crystal, symmetry, system, theory, remark, result, measured
monoclinic Cl6Ge2Pb, #12, -, DFT-r2SCAN, -, volume 35 Å³/atom, -
trigonal Cd3MgSeTe3, #156, +1.5% strain applied along the [11-20] axis, DFT-HSE06, -, calculated band gap 1.4 eV, -
orthorhombic AlCuLa, #44, -, DFT-r2SCAN, -, phonon-limited resistivity at 300 K 75 μΩ cm, -
LaCu2AsP, I4mm, on the lattice of LaRu2AsP, DFT-r2SCAN, -, mean distance to the nearest neighbour 2.550 Å; mean distance from the Cu site to its 4 nearest neighbours 2.426 Å, -
Ba2CuO3, Immm, -, DFT-r2SCAN, -, formation energy -2.2 eV/atom, -
orthorhombic O4Sn3Zn, #25, -, vdW-DF-C09, -, lowest optical phonon at the zone centre (negative if imaginary) 67.72 cm⁻¹, -
Rb2AgInBr4, P2/m, -, DFT-r2SCAN, -, volume 35 Å³/atom, -
ZnAl2O4 spinel, Fd-3m, -2% biaxial strain in the (110) plane, r2SCAN+D3(BJ)-ATM, -, volume 9 Å³/atom, unstrained ZnAl2O4 (Fd-3m): volume = 9.44 Å³/atom (diffraction)
orthorhombic AsSbSr2Zn, #36, -, DFT-r2SCAN, without LO-TO splitting, highest zone-center phonon frequency 225 cm-1, -
trigonal CoO6PbRu, #149, P = 2 GPa, PBEsol+DMFT, -, largest lasting moment of a d shell in the paramagnet 1.422 μB; largest instantaneous moment of a d shell 2.106 μB, -
orthorhombic Mo2Ru5W, #42, -, DFT-PBEsol, -, calculated band gap 0.0 eV, -
hexagonal AsKZn, #187, -, r2SCANh, -, volume 26 Å³/atom, AsKZn (P63/mmc): volume = 26.43 Å³/atom (diffraction)